- orthorhombic Al2 Cu1 Ru1 [#38]: PBEsol near-Fermi-level density of states (DOS, window half-width ≈ 0.4 eV) 0.332 states/eV per atom
- hexagonal molybdenum monophosphide, (11-20) surface, 6.4 Å film: WC near-Fermi-level density of states (DOS, window half-width ≈ 0.2 eV) 0.755 states/eV per atom
- body-centered tetragonal zinc monoxide, (110) surface, 9.8 Å film: HSE06@PBE valence band maximum below the vacuum level 7.32 eV [measured: ZnO (P63mc): ionisation energy = 7.82 eV (photoemission threshold)]
- dhcp Co [P63/mmc]: LDA total magnetic moment per atom 1.54 μB per atom [measured: Co (phase not stated): saturation moment per atom = 1.72 μB (saturation, low temperature)]
- tetragonal Hf1 N5 Ti4 [#87]: PET-OMat-S (machine-learned potential) lowest optical phonon frequency at Γ (imaginary shown as negative) 157.1 cm⁻¹
- cubic perovskite cesium cadmium tribromide [#221], Au_Cd, 25% Au: r2SCAN calculated maximum bandgap in the neighbourhood of the Fermi energy 0.341 eV, calculated energy gap between occupied and unoccupied states 0.211 eV [measured: undoped CsCdBr3 (P63/mmc): optical gap = 4.1 eV (experimental value quoted from earlier work)]
- monoclinic diarsenic triselenide, nanosheet, 1 layer: r2SCAN+rVV10 calculated Eg 2.06 eV [measured: bulk As2Se3 (P21/c): band gap = 1.8 eV]
- ilmenite nickel titanium trioxide [#148]: PBE calculated Eg 1.01 eV
- W [Im-3m], (111) surface, 6.4 Å film: LDA calculated Eg 0.00 eV [measured: bulk W (Im-3m): band gap = 0 eV (a metal, no gap)]
- monoclinic Hf1 S2 Se2 Ti1 [#6], nanosheet, 2 layers: PBE+D3(BJ) (remark: doubtful) near-Fermi-level density of states (DOS, window half-width ≈ 0.2 eV) 0.093 states/eV per atom
- trigonal Al1 Ga1 N2 [#156], (11-20) surface, 7.9 Å film: PBE0@PBE calculated lowest direct bandgap 4.146 eV
- tetragonal Cu1 Li5 Nb2 S8 [#115], far pair: r2SCAN+D3(BJ) defect–defect interaction energy (negative if attractive) 0.094 eV
- ZrTaVSi6 [P2]: PW91 near-Fermi-level density of states (DOS, window half-width ≈ 0.4 eV) 0.304 states/eV per atom
- t-hafnium(IV) oxide, (100) surface, 10.8 Å film: HSE06@PBE calculated Eg 5.51 eV [measured: HfO2 (phase not stated): band gap = 6.0 eV (gate oxide)]
- InGa3Al2P6 [C2]: r2SCAN lattice parameter a 12.38 Å, unit cell dimension b 5.531 Å, cell parameter along the c axis 7.834 Å, crystal density 3.681 g cm⁻³, mean nearest-neighbour (NN) spacing 2.378 Å, conventional unit cell angle β 108.5 °
- cubic C1 Fe3 In1 [#221], Al_In, 25% Al: PBEsol lattice parameter a 3.789 Å, average distance from the dopant site to its 12 nearest neighbors 2.623 Å, volume change per atom -1.978 %
- fluorite calcium difluoride: HSE06@PBE calculated Eg 9.51 eV [measured: band gap = 12.0 eV (298 K)]
- monoclinic ScTaO4 (scandium orthotantalate) [#7]: LDA lattice parameter a 4.953 Å, unit cell dimension b 5.031 Å, cell parameter along the c axis 5.080 Å, conventional unit cell angle β 99.29 °
- triclinic Nb5 S8 Se8 W3 [#1]: vdW-DF-C09 (remark: doubtful) near-Fermi-level density of states (DOS, window half-width ≈ 0.4 eV) 0.508 states/eV per atom
- orthorhombic C5 N1 Nb8 [#65]: PW91 calculated Eg 0.00 eV
- HfTiMo2O8 [P2]: PBE crystal density 5.837 g cm⁻³, mean nearest-neighbour (NN) spacing 2.001 Å, lattice parameter a 5.582 Å, unit cell dimension b 5.587 Å, cell parameter along the c axis 5.702 Å, conventional unit cell angle β 119.1 °
- cubic Hg1 Pt1 Sn1 [#216], Zn_Pt, 1 in 8: PBE (remark: doubtful: it includes the strain energy of another functional's geometry) substitutional energy 0.57 eV
- LaYCl6 [P-6]: r2SCAN CBM effective mass 2.51 m0
- tetragonal O8 Sc2 Ta1 V1 [#82]: mBJ calculated Eg 3.15 eV